Calculated properties

[PBEsol] InPt₆Co [P4/mmm] (remark: not the ground state): electronic DOS in a window of about ±0.2 eV centered on the Fermi energy = 1.159 states/eV per atom, spin polarization near EF = -24.72 %, maximum local spin moment = 2.069 μ_B, magnetocrystalline anisotropy energy E_MCA (positive favors an easy axis) = 0.031 meV atom⁻¹, magnetocrystalline anisotropy energy density (positive for an easy axis) = 0.327 MJ/m³, orbital magnetic moment of the most magnetic element = 0.021 μ_B
[r²SCAN+D3(BJ)] 4Hb-tantalum disulfide, uniaxially strained by +1.5% along [11̄00]: lattice constant c = 23.75 Å, mass per unit volume = 7.009 g/cm³, average nearest-neighbor distance = 2.466 Å, distance from sulfur to the closest atom in its first coordination shell = 2.461 Å, d_max from S to its first coordination shell = 2.485 Å, mean transverse strain ε_trans = -0.312 % [lab value: unstrained TaS2 (4Hb, P63/mmc): a = 3.332, c = 23.62 Å; unstrained TaS2 (hexagonal): density = 6.86 g/cm³ (298 K)]
[LDA (VWN)] CrRh2S4 [Fd-3m]: magnetization M = 0.0 μB/atom
[rVV10] C3H3ClN2O3 [P21/m]: min. optical phonon freq. at Γ (imag. as negative) = 35.46 cm^-1
[HSE06] Bi₃Ca₃As₂PS₃ [Cm]: theoretical band gap = 1.5 eV
[PBEsol] face-centered tetragonal indium: electronic DOS in a window of about ±0.2 eV centered on the Fermi energy = 0.439 states/eV per atom, mean Fermi speed = 15.30 10⁵ m/s
[BEEF-vdW] nickel germanide [I4/mmm]: volume = 15 Å3/atom [lab value: NiGe (Pnma): volume = 13.40 Å³/atom (diffraction)]
[r²SCAN+rVV10] MnGeO₂ [Cmc2₁]: formation energy from the elements = -1.5 eV atom⁻¹
[MS1] B₇PAs₂Sb₄ [R3m] (remark: doubtful: it includes the strain energy of another functional's geometry): formation energy from the elements = 0.2 eV atom⁻¹
[r²SCAN] AlMoNbC [P3̄m1]: formation energy from the elements = -0.4 eV atom⁻¹
[r²SCAN] ordered Cd₀.₃₇₅Hg₀.₂₅Zn₀.₃₇₅S [P3m1]: formation energy from the elements = -0.7 eV atom⁻¹
[r²SCAN+D4+SOC] ordered Ag₄Al₁.₅Ga₁.₅ [Pm], Pm chemical order, 42% hetero-pairs: electronic DOS in a window of about ±0.4 eV centered on the Fermi energy = 0.270 states/eV per atom
[r²SCAN] β-tungsten trioxide [Pbcn]: volume = 13 Å3/atom [lab value: WO3 (P21/c): volume = 13.24 Å³/atom (diffraction)]
[SCAN] Bi₂CN₂O₂ [P3̄m1]: strong optical absorption onset E_onset at 10 μm⁻¹ = 2.718 eV, reflectance at 589 nm = 22.45 %, n(589 nm) = 2.801, k (589 nm) = 0.000, n(193 nm) = 1.566, k (193 nm) = 1.669
[HSE06] Cu3InO6 [Cmmm]: maximum local spin moment = 1.008 μ_B
[PBEsol] TaLu₂LaO₇ [Cmcm], ε_biax = +1.5% in the (001) plane: volume = 13 Å3/atom